Task: estimate the r2SCAN+rVV10 result for Sr5Ti2N6 (No. 15).
Answer: D_calc 4.32 g/cm3, ΔE vs. competing phases 42 meV atom⁻¹ and atomisation energy per atom 5.04 eV/atom

Task: estimate the r2SCAN result for TiV6Ge (No. 200).
Answer: magnetic moment 0.00 μB/atom

Task: estimate the r2SCAN result for La3Tl (No. 221).
Answer: atomic volume 32.7 Å3/atom
In the lab, La3Tl (Pm-3m) shows a volume of 32.39 Å³/atom (diffraction).

Task: estimate the r2SCANh result for AgCuInGaTe4 (No. 82).
Answer: calculated direct band gap 1.11 eV, calculated E_gap with SO coupling 0.92 eV, D_calc 5.92 g/cm3 and ΔE vs. competing phases 6 meV atom⁻¹

Q: What does r2SCAN give for FeCo4Al (P3m1)?
A: The D_calc is 7.78 g/cm3, the ΔE vs. competing phases is 34 meV atom⁻¹, the atomisation energy per atom is 4.74 eV/atom and the N(E_F) is 0.63 per eV per atom.

Task: estimate the r2SCAN+rVV10 result for Sc2SbTe (No. 123).
Answer: atomic volume 25.1 Å3/atom

Task: estimate the r2SCAN result for Nb2Te4O13 (Pc).
Answer: calculated band gap 2.98 eV

Q: What does HSE06 give for Y2ScN3 (P-3m1)?
A: The E_f is -1.84 eV/atom.

Q: What does r2SCAN give for SnGe2O6 (No. 60)?
A: The atomic volume is 10.0 Å3/atom.

Q: What does Boltzmann equation in r2SCAN give for Mg2Zn3SeS4 (No. 119)?
A: The Wigner coherence term as a fraction of the total lattice thermal conductivity at 300 K (r2SCAN, Boltzmann transport) is 1.56 %, the max/min LTC anisotropy at 300 K (DFT-r2SCAN + BTE) is 1.83, the smallest principal value of the lattice thermal conductivity tensor at 300 K from the Boltzmann transport equation with r²SCAN is 8.64 W/mK, the ⟨Γ/ω⟩ (phonon BTE, r2SCAN, 300 K) is 1.32 % and the average lattice thermal conductivity at 300 K (r2SCAN) is 13.4 W/mK.

Task: estimate the Boltzmann equation in PET-MAD, on a structure that the potential relaxed and DFT didn't result for AlSiTe (No. 166) (temperature: 300).
Answer: Tr(κ_L)/3 at 300 K (BTE, ML interatomic potential) 25.49 W/mK, largest principal value of the lattice thermal conductivity tensor at 300 K (machine learning interatomic potential, phonon BTE) 36.83 W/mK, lattice thermal conductivity along the least conductive direction at 300 K (BTE, machine-learned potential) 2.82 W/mK, κ_L,max/κ_L,min at 300 K (MLIP, BTE) 13.08, direction-averaged LTC in the isotopically pure limit at 300 K (MLP-based phonon BTE) 28.84 W/mK and MLIP-BTE average phonon linewidth normalized by frequency at 300 K 0.45 %

Q: What does an optimally tuned hybrid (PBE-based) give for Ba2Nb2O7 (No. 2)?
A: The tuned short-range Fock exchange fraction α is 25.4 % and the quadratic spread of the Wannier function used to tune the functional is 1.13 Å².